Simulation summary

crystal & symmetry & case & lab value & method & result \\
\hline
rhombohedral Bi2Se3 & R-3m & -0.8% biaxial strain in the (0001) plane & unstrained Bi2Se3 (R-3m): volume 28.38 Å³/atom (diffraction) & PBE+D3(BJ) & volume 28.0 Å³ per atom \\
PdTaVS6 & - & sheet & - & DFT-r2SCAN & net magnetic moment 0.22 μB per atom \\
MoV$_3$O$_8$ & C2/m, no. 12 & ε$_{biax}$ = +1.5% in the (001) plane & - & DFT-PBEsol & volume 10.1 Å³ per atom \\
In2NAs & R3m & - & - & DFT-PBE & volume 22.2 Å³ per atom \\
MoCu$_5$ & R$\bar{3}$c, no. 167 & - & - & MACE-MPA-0 (machine-learned potential) & formation energy 0.27 eV per atom \\
CaSO$_4$ & F$\bar{4}$3m, no. 216 & - & CaSO4 (anhydrite, Cmcm): bulk modulus 54 GPa & DFT-PBEsol & bulk modulus 48 GPa \\
ZrS$_3$ & P2$_1$/m, no. 11 & ε$_{biax}$ = -2% in the (001) plane & unstrained ZrS3 (ZrSe3 type, P21/m): smallest direct gap 2.57 eV (single crystal, E perpendicular to b, optical absorption) & HSE06@PBE & computed smallest direct gap 1.980 eV \\
PbCd$_3$Se$_2$Te$_2$ & Cm, no. 8 & - & - & MACE-MPA-0 (machine-learned potential) & bulk modulus 17 GPa \\